Crystal, Space group, System, Functional, Remark, Calculated energy gap [eV], measured
ZrNiSb, P63mc, -, DFT (LDA), -, 0.0, -
ZrPt₂Zn, P4/mmm, -, DFT-PBEsol, -, 0.0, -
YCuW₂O₈, P1̄, -, DFT-PBEsol, -, 1.2, -
CaAuCu4, F-43m, -, DFT-HSE06, -, 0.0, -
La₂PdSi₃, Pmm2, "ε_biax = +3% in the (001) plane, all other strains zero", DFT-HSE06, -, 0.0, -
Ag₃AsO₄, R3c, same cell size and shape as Ag₃PO₄, DFT-HSE06, -, 1.4, "unstrained Ag3AsO4 (P-43n): band gap = 1.55 eV (powder, diffuse reflectance)"
Pd₄Zn₂AgSn, P4/mmm, same cell size and shape as Pd₄Zn₂InSn, DFT-HSE06, -, 0.0, -
GaAl₃P₂As₂, Pmm2, at a pressure of 3 GPa, DFT-PBEsol, -, 1.3, -
In₄AsPSb₂, I4̄, +1% [001] uniaxial strain, DFT-HSE06, -, 0.5, -
Pd3Sn, R-3m, -, DFT-HSE06, -, 0.0, -
CuScO₂, C2/m, -, DFT-HSE06, -, 3.6, CuScO2 (phase not stated): optical gap = 3.3 eV
Sr₂AuP, Fm3̄m, -, DFT-PBEsol, -, 0.5, -
HfAuIn, F4̄3m, -, SCAN, -, 0.7, -
Ba₂ICl₃, Cm, -, rVV10, -, 3.9, -
CaV₂PdO₈, P3̄, -, DFT-HSE06, -, 3.5, -
Cr₂Zn, I4/mmm, -, DFT-r2SCAN, not the ground state; doubtful, 0.0, -